Computed values

When hexagonal Rh$_{2}$Mo (space group P6$_{3}$/mmc) is calculated with DFT (LDA), the N(E) within ~0.2 eV of E$_{F}$ is 0.999 states/eV per atom. When Zr2PdSb3 (space group P-4m2) is calculated with DFT (PBEsol) (remark: without LO-TO splitting), the maximum zone-center phonon frequency (no LO-TO splitting) is 197 cm^-1. When orthorhombic ordered Cd$_{0.75}$Zn$_{0.25}$O (space group Cmmm) is calculated with r2SCAN0, the calculated E$_{g}$ (direct) is 1.940 eV. As measured, Cd0.75Zn0.25O (alloy, Fm-3m) has an optical gap of 2.8 eV. When BiAlSb2S6 (space group R3m) is calculated with DFT (LDA), the formation enthalpy is -0.52 eV atom⁻¹. We ran DFT (PBEsol) on monoclinic VNbHf$_{2}$N$_{2}$ (space group Pm) and found that its bulk resistivity at room temperature is 46.1 μΩ-cm. We ran PBEsol+SOC on FeSbS (space group Pmn21) and found that its N(E) within ~0.2 eV of E$_{F}$ is 0.666 states/eV per atom, its largest atomic spin magnetic moment is 0.564 Bohr magnetons and its max. abs. orbital moment on a single atom is 0.029 Bohr magnetons. When rhombohedral Mg$_{2}$PI (space group R3m) is calculated with r2SCAN+D3(BJ), the calculated E$_{g}$ (direct) is 2.485 eV. When half-Heusler TiCoSb (space group F-43m) (-1% uniaxial strain along [110]) is calculated with optB88-vdW, the cell volume per atom is 16.9 Å^3/atom.